When In6Al2As5PSb2 (Imm2) is calculated with r²SCAN, the density is 5.108 g/cm³, the mean distance to the nearest neighbour is 2.553 Å, the lattice constant a is 8.598 Å, the lattice constant b is 8.633 Å, the lattice constant c is 12.19 Å and the mean distance from P to its 4 nearest neighbours is 2.579 Å.
We ran GGA-PBEsol on ordered Cs2Na0.5Li0.5GaCl6 (No. 160) and found that its density is 3.494 g/cm³, its mean distance to the nearest neighbour is 2.644 Å, its lattice constant a is 7.183 Å, its lattice constant c is 35.94 Å, its mean distance from Li to its 6 nearest neighbours is 2.567 Å and its mean distance from Na to its 6 nearest neighbours is 2.701 Å.
We ran GGA-PBEsol on Ta2ScLaO8 (No. 8) and found that its density is 7.022 g/cm³, its mean distance to the nearest neighbour is 1.976 Å, its lattice constant a is 14.95 Å, its lattice constant b is 3.889 Å, its lattice constant c is 5.494 Å and its β of the conventional cell is 94.10 °.
We ran GGA-PBEsol on ordered Si0.75Ge0.25O2 (No. 5) and found that its density is 2.668 g/cm³, its mean distance to the nearest neighbour is 1.633 Å, its lattice constant a is 7.115 Å, its lattice constant b is 7.110 Å, its lattice constant c is 7.011 Å and its β of the conventional cell is 90.26 °.
When ordered Al0.75In0.25P0.5As0.5 (No. 6) is calculated with GGA-PBE, the density is 3.605 g/cm³, the mean distance to the nearest neighbour is 2.447 Å, the lattice constant a is 7.003 Å, the lattice constant b is 4.045 Å, the lattice constant c is 7.023 Å and the β of the conventional cell is 109.4 °.
We ran GGA-PBE on Na2SeO4 (Fddd) and found that its density is 3.060 g/cm³, its mean distance to the nearest neighbour is 1.875 Å, its lattice constant a is 6.200 Å, its lattice constant b is 10.35 Å, its lattice constant c is 12.78 Å and its mean distance from Se to its 4 nearest neighbours is 1.678 Å. When it is measured, the density is 3.2 g/cm³ and a = 6.099, b = 10.163, c = 12.59 Å (diffraction, on the paper's own axes).
We ran GGA-PBEsol on MoW2S9 (No. 65) and found that its density is 3.818 g/cm³, its mean distance to the nearest neighbour is 2.319 Å, its lattice constant a is 9.037 Å, its lattice constant b is 15.65 Å, its lattice constant c is 4.626 Å and its mean distance from S to its 2 nearest neighbours is 2.323 Å.
When ordered Sc0.5Ga0.5N (No. 123) is calculated with GGA-PBE, the density is 5.472 g/cm³, the mean distance to the nearest neighbour is 2.206 Å, the mean distance from Sc to its 6 nearest neighbours is 2.212 Å and the mean distance from Ga to its 6 nearest neighbours is 2.212 Å.